DFT results

[mTASK] Sr2Ca4TeSeS4 in C2: hole mass (harmonic mean over directions) = 0.601 m_e
[HSE] In1 Rh2 Zn1 in Fm3̄m, no. 225, on the lattice of FeRh2In: calculated band gap = 0.0 eV
[r²SCAN] BiGaO2S in P4mm: electron effective mass = 0.32 electron masses
[PET-OMat-S (machine-learned potential)] Cu1 Ga1 Te4 Zn2 in I4̄2m, no. 121: mean lattice thermal conductivity at 300 K = 8.647 W/(m K), lattice thermal conductivity across the c axis at 300 K = 8.685 W/(m K), lattice thermal conductivity along the c axis at 300 K = 8.572 W/(m K), mean lattice thermal conductivity at 300 K with a single isotope of each element = 8.843 W/(m K)
[GW (G0W0@HSE06)] Ba1 O1 Se1 Zn1 in P6₃mc, no. 186: calculated smallest direct gap = 3.751 eV
[PET-OMat-S (machine-learned potential)] Sn4CdTe5 in I4/m: volume = 32 Å³ per atom
[LDA] Cl1 I3 Mg1 Rb2 in Immm, no. 71: mean electronic relative permittivity = 3.317, long-wavelength refractive index (mean over directions) = 1.821
[GGA-PBEsol] S5 Se1 Sn7 Te1 in R3m, no. 160: lowest optical phonon at the zone centre (negative if imaginary) = 10.06 cm⁻¹
[DD-r2SCANH] Co2 Ge2 Nb1 Ta1 in P4̄m2, no. 115: calculated band gap = 1.6 eV
[optPBE-vdW] Au2 Nb1 V1 in P4/mmm, no. 123, +1.5% biaxial strain in the (110) plane, other dimensions held: lowest optical phonon at the zone centre (negative if imaginary) = 62.49 cm⁻¹
[GGA-PBEsol] Ag1 Ba1 Te3 Y1 in Cmcm, no. 63 (remark: doubtful): static dielectric constant = 18
[GGA-PBEsol] Cd1 Pb1 S3 Sn1 in P3m1, no. 156, +1.5% biaxial strain in the (0001) plane, other dimensions held (remark: without LO-TO splitting): highest zone-center phonon = 232 cm⁻¹
[PET-MAD-S 1.6 (machine-learned potential)] Ti6PdCd in Pm-3: shear modulus (Hill average) = 56.74 GPa, Young's modulus (Hill average) = 145.9 GPa, elastic constant C11 = 202.7 GPa, elastic constant C12 = 69.07 GPa, elastic constant C44 = 50.88 GPa, Poisson's ratio (Hill average) = 0.286
[HSE] As3 Sb1 Se2 Y6 in C2, no. 5: density of states within about 0.4 eV of the Fermi level = 0.251 states/eV per atom
[evGW0@r2SCAN] orthorhombic Sb2Se3 in Pnma, -3% biaxial strain in the (010) plane, other dimensions held: calculated smallest direct gap = 1.325 eV; vs expt.: unstrained Sb2Se3 (Pnma): smallest direct gap 1.22 eV
[HSE] Cd1 Cl6 Na1 Sc1 in P3, no. 143: calculated band gap = 3.9 eV
[r2SCAN+D3(BJ)] As2 Be1 Cs4 in R3̄m, no. 166 (remark: doubtful: it includes the strain energy of another functional's geometry): formation energy = -0.6 eV per atom
[r2SCAN+rVV10] ScPtC2 in P4/nmm: volume = 12 Å³ per atom
[GGA-PBEsol] MgHfIrRh in F-43m: elastic Debye temperature = 322.2 K
[HSE] ordered In₀.₅Al₀.₅Sb in P4̄m2, no. 115, -0.8% biaxial strain in the (001) plane: volume = 32 Å³ per atom
[GGA-PBEsol] ordered Sn₀.₇₅Si₀.₂₅O₂ in C2/m, no. 12 (remark: without LO-TO splitting): highest zone-center phonon = 775 cm⁻¹
[OFR2] calcium monophosphide (CaP) in P6̄m2, no. 187: calculated band gap = 0.4 eV
[GGA-PBEsol] C2 Nb2 Ti1 in Immm, no. 71: elastic Debye temperature = 603.2 K
[r2SCAN+rVV10+SOC] La4 O12 Ti3 in R3̄, no. 148, +1.2% biaxial strain in the (11-20) plane: volume = 12 Å³ per atom; vs expt.: unstrained La4 O12 Ti3 (R-3): volume 12.33 Å³/atom (diffraction)
[r²SCAN] Ag3 Ga1 in P6̄m2, no. 187 (remark: without LO-TO splitting): highest zone-center phonon = 182 cm⁻¹
[WC] Nb₂CuC MAX phase: density of states within about 0.2 eV of the Fermi level = 0.730 states/eV per atom
[AM05] Ba2 Fe1 Lu1 O6 in Fm3̄m, no. 225 (remark: not the ground state; doubtful: it includes the strain energy of another functional's geometry): formation energy = -2.7 eV per atom
[r²SCAN] Al2 Co7 in P3̄m1, no. 164: transverse speed of sound in a polycrystal = 3.602 km/s, elastic Debye temperature = 530.7 K
[GGA-PBEsol] C1 N2 Ti1 W2 in Amm2, no. 38: calculated band gap = 0.0 eV
[HSE] Hf1 Re1 Ti2 in Immm, no. 71: formation energy = -0.3 eV per atom
[PET-OMat-S (machine-learned potential)] Ag2 Be1 Ge1 Se4 in I4̄, no. 82: elastic constant C44 = 23.62 GPa, Poisson's ratio (Hill average) = 0.338, longitudinal speed of sound in a polycrystal = 3.827 km/s, transverse speed of sound in a polycrystal = 1.895 km/s, elastic Debye temperature = 220.7 K
[HSE06+BSE] barium zirconium oxide (BaZrO₃) in I4/mcm, no. 140, +1.5% shear strain between [110] and [001]: refractive index at 589 nm with excitons = 2.238